Computed values

- trigonal Ga2AlN3 [P3m1], +6.75% shear strain between [1-100] and [0001]: PBE0@PBE calculated min. direct gap 3.900 eV; vs measured: Ga2AlN3 (alloy, P63mc): band gap = 4.09 eV (film, photoluminescence peak)
- tetragonal PbSnTi2O6 [P4/mmm]: PBEsol calculated min. direct gap 1.206 eV
- trigonal ordered Si0.5Ge0.5 [P3m1], +0.75% shear strain between [1-100] and [0001]: rSCAN calculated min. direct gap 0.828 eV
- NaCaIn3P4 [P-43m], on the lattice of NaSrIn3P4: HSEsol calculated min. direct gap 0.841 eV
- tetragonal ordered PbS0.5Se0.5 [P4/nmm]: r2SCAN+rVV10 calculated min. direct gap 0.532 eV; vs measured: PbS0.5Se0.5 (alloy, Fm-3m): band gap = 0.33 eV (300 K)
- monoclinic ordered In0.5Al0.5N [Cm]: WC calculated min. direct gap 1.184 eV; vs measured: In0.5Al0.5N (alloy, wurtzite, P63mc): optical gap = 2.56 eV (film, sputtered on sapphire, degenerate n-type 10^20-10^21 cm-3, Burstein-Moss shifted)
- trigonal TiSi3O8 [P3], at 1.5 GPa: rSCAN calculated min. direct gap 5.063 eV
- löllingite-type ruthenium diarsenide: HSE06 calculated min. direct gap 1.470 eV
- cubic lanthanum aluminate, +1.5% biaxial strain in the (001) plane: PBEsol calculated min. direct gap 3.325 eV; vs measured: unstrained LaAlO3 (R-3c): band gap = 5.6 eV (single crystal, optical measurement)
- cubic LiBaCl3 [Pm-3m]: PBE0@PBE calculated min. direct gap 6.398 eV
- orthorhombic Ge2CO6 [C222], on the lattice of Si2CO6: PBEsol+D3 calculated min. direct gap 4.085 eV
- zirconium disulfide, free-standing 2D crystal, +2% biaxial strain in its plane: GFN1-xTB (tight binding) calculated min. direct gap 1.137 eV
- tetragonal BaCa2Sn3O9 [P4/mmm]: LDA calculated min. direct gap 2.528 eV
- tetragonal LiBiGe2O6 [P4/mmm]: PBE calculated min. direct gap 1.685 eV
- tetragonal ordered Hf0.75Zr0.25O2 [P-42m]: PBE0@PBE calculated min. direct gap 7.213 eV
- orthorhombic ordered SrHf0.5Zr0.5O3 [Amm2]: HSE06 calculated min. direct gap 5.533 eV